Q: What does r²SCAN give for an antimony dopant on a tantalum site (SbTa) in orthorhombic IrTaO4 in Pmn2_1, no. 31 (Sb doping level: 25%)?
A: The lattice constant a is 3.187 Å, the lattice constant b is 9.441 Å, the lattice constant c is 4.641 Å, the mean distance from the doped site to its 6 nearest neighbours is 2.239 Å and the change in volume per atom is 2.775 %.

Experiment gives WTe2 (Pmn21) a = 3.496, b = 6.282, c = 14.073 Å (orthorhombic Td, earlier experimental lattice parameter, on the paper's own axes) and a density of 9.43 g/cm³.
Task: estimate the PBE+D3(BJ) result for Td-WTe2.
Answer: lattice constant a 3.477 Å, lattice constant b 6.255 Å, lattice constant c 13.57 Å, density 9.880 g/cm³, mean distance to the nearest neighbour 2.741 Å and mean spacing of the layers 6.786 Å

Q: What does PBE+D3(BJ) give for rhombohedral TiNiCl6 in R3, no. 146?
A: The lattice constant a is 5.989 Å, the lattice constant c is 17.23 Å, the density is 2.972 g/cm³, the mean distance to the nearest neighbour is 2.353 Å and the mean spacing of the layers is 5.743 Å.

Q: What does GGA-PBE give for orthorhombic TiHfSi2 in Pmc2_1, no. 26?
A: The lattice constant a is 3.718 Å, the lattice constant b is 5.146 Å and the lattice constant c is 6.751 Å.

Q: What does GGA-PBEsol give for an antimony dopant on a germanium site (SbGe) in monoclinic PdPtGeSi in P2_1/m, no. 11 (sublattice concentration 1/8)?
A: The lattice constant a is 5.643 Å, the lattice constant b is 3.637 Å, the lattice constant c is 6.111 Å, the mean distance from the doped site to its 8 nearest neighbours is 2.762 Å and the change in volume per atom is 1.803 %.

Task: estimate the PBE+D3(BJ) result for an antimony dopant on a selenium site (SbSe) in hexagonal Ga2TeSe in P6_3mc, no. 186 (sublattice concentration 1/8).
Answer: lattice constant a 3.966 Å, lattice constant c 16.16 Å, mean distance from the doped site to its 3 nearest neighbours 2.615 Å and change in volume per atom 0.299 %

Q: What does GGA-PBEsol give for monoclinic TaZrHfN3 in C2, no. 5?
A: The lattice constant a is 5.467 Å, the lattice constant b is 9.505 Å, the lattice constant c is 3.162 Å, the density is 12.20 g/cm³, the mean distance to the nearest neighbour is 2.214 Å and the mean distance from Ta to its 6 nearest neighbours is 2.230 Å.

Task: estimate the GGA-PBE result for a silicon dopant on an aluminum site (SiAl) in α-Al2O3 in R-3c, no. 167 (sublattice concentration 1/16).
Answer: lattice constant a 4.822 Å, lattice constant c 13.24 Å, mean distance from the doped site to its 6 nearest neighbours 2.048 Å and change in volume per atom 1.380 %

Task: estimate the GGA-PBEsol result for monoclinic Ge2SeTe in Cm, no. 8.
Answer: lattice constant a 7.163 Å, lattice constant b 4.044 Å, lattice constant c 6.971 Å and β of the conventional cell 109.1 °

Q: What does GGA-PBE give for GaAlP2 in P3m1?
A: The lattice constant a is 3.884 Å, the lattice constant c is 12.77 Å, the density is 3.158 g/cm³, the mean distance to the nearest neighbour is 2.381 Å and the shortest distance between two atoms is 2.379 Å.

Q: What does r²SCAN give for a silicon dopant on an indium site (SiIn) in rh-In2O3 (sublattice concentration 1/12)?
A: The lattice constant a is 5.464 Å, the lattice constant c is 14.48 Å, the mean distance from the doped site to its 6 nearest neighbours is 1.865 Å and the change in volume per atom is -2.663 %.

Task: estimate the r²SCAN result for a chlorine dopant on an oxygen site (ClO) in tetragonal GeO2 (sublattice concentration 1/16).
Answer: lattice constant a 4.550 Å, lattice constant c 2.940 Å, mean distance from the doped site to its 3 nearest neighbours 2.278 Å and change in volume per atom 8.867 %